DFT results

[HSE06] Cu4TiMg in F-43m (remark: doubtful: it includes the strain energy of another functional's geometry): formation energy from the elements = 0.01 eV/atom
[HSE06] Sr2CuInO3Se in P4/nmm: calculated E_gap = 1.61 eV; vs observed: band gap = 1.88 eV (powder, diffuse reflectance)
[LDA] MgSi2 in R-3m: formation energy from the elements = 0.00 eV/atom
[TASK] Nb2GaLuO8 in Cm: calculated E_gap = 4.25 eV
[r²SCAN] Li2SiTe3 in Cc: m_e* = 1.01 m_0
[rVV10] AgNi3 in Pm-3m, same cell size and shape as Ni3In: lowest zone-center optical phonon frequency (negative if imaginary) = 114.4 1/cm
[HSE06] chalcostibite CuSbS2 in Pnma, [100] axis strained uniaxially by +3.6%: lowest zone-center optical phonon frequency (negative if imaginary) = 36.26 1/cm
[HSEsol+SOC] Al7Co in P2/m, same cell size and shape as AgAl7: calculated E_gap = 0.00 eV
[HSE06] In2RbKAs2O in Cm (remark: without LO-TO splitting): ω_max(Γ) = 591 1/cm
[r²SCAN] MgS in R3m: V/N = 22.7 Å³ per atom; vs observed: MgS (Fm-3m): volume = 17.61 Å³/atom (diffraction)
[r²SCAN] Co9Ti2Ta in P-3m1 (remark: doubtful: the cell and its end members may not have kept one structure): mixing energy relative to TiCo3 and TaCo3 in the Pm-3m structure = 65.83 meV atom⁻¹
[r²SCAN] Cu2Pt3 in R-3m, pressure: 12 GPa: lowest zone-center optical phonon frequency (negative if imaginary) = 50.65 1/cm
[PBEsol] In5As3Sb2 in R3m: lowest zone-center optical phonon frequency (negative if imaginary) = 25.42 1/cm
[r²SCAN] Bi2Sc3 in R-3m: V/N = 27.2 Å³ per atom
[SOGGA] δ-AuSn in P63/mmc, +0.5% uniaxial strain along [11-20]: density of states within about 0.2 eV of the Fermi energy = 0.319 states/eV per atom, mean Fermi speed = 11.29 10⁵ m/s
[PET-OMAD-S (machine-learned potential)] ZrGe in Cmcm, +3% biaxial strain parallel to (001): lowest zone-center optical phonon frequency (negative if imaginary) = 90.34 1/cm
[PET-OMat-S (machine-learned potential)] Ti6CN5 in P-6m2: bulk modulus = 249 GPa
[r²SCAN] ZnHgTe2 in P-4m2, (001) in-plane biaxial strain of +3%, no out-of-plane cell relaxation: average nearest-neighbor distance = 2.764 angstrom, shortest bond length from Hg to its first coordination sphere = 2.881 angstrom, maximum distance from Hg to its first-shell neighbors = 2.881 angstrom
[MS0] ZnHgBeSe3 in Imm2: m_e* = 0.11 m_0
[LDA] Al2Y in P6/mmm, +1% biaxial strain parallel to (0001): lowest zone-center optical phonon frequency (negative if imaginary) = 156.3 1/cm
[r²SCAN] MoAs in P-6m2: bulk modulus = 197 GPa
[revTPSS] GaInTe2 in P3m1: calculated smallest valence-to-conduction band gap at the same k-point = 0.385 eV
[r²SCAN] GeSi3C6 in Cm: shortest bond length from Si to its first coordination sphere = 1.829 angstrom, maximum distance from Si to its first-shell neighbors = 1.942 angstrom
[mBJ] BaSi2 in P4332, -1% biaxial strain in the (111) plane: calculated smallest valence-to-conduction band gap at the same k-point = 0.323 eV; vs observed: BaSi2 (Pnma): smallest direct gap = 1.39 eV (film, 500 nm, 295 K, direct absorption edge from photocurrent spectrum)
[PBEsol] CuNb2C in R-3m: Debye temperature (elastic) = 473.1 K
[PBEsol] PdAuCu2 in R3m: Debye temperature (elastic) = 278.9 K
[HSE06+D3(BJ)] AlSe in R3m: calculated E_gap = 1.88 eV
[HSE06] AuGeAs2 in C2/m, pressure: 5 GPa: lowest zone-center optical phonon frequency (negative if imaginary) = 39.48 1/cm
[r2SCAN+D3(BJ)] Al2TeSBr2 in P-1 (remark: doubtful): m_e* = 0.47 m_0
[PBEsol] InTlRbCsTe2 in Pm: formation energy from the elements = -0.58 eV/atom
[r²SCAN] MoTaV6 in P4/mmm: density of states within about 0.2 eV of the Fermi energy = 1.563 states/eV per atom
[HSE06] Nb2Ta4C3 in P31m: V/N = 13.8 Å³ per atom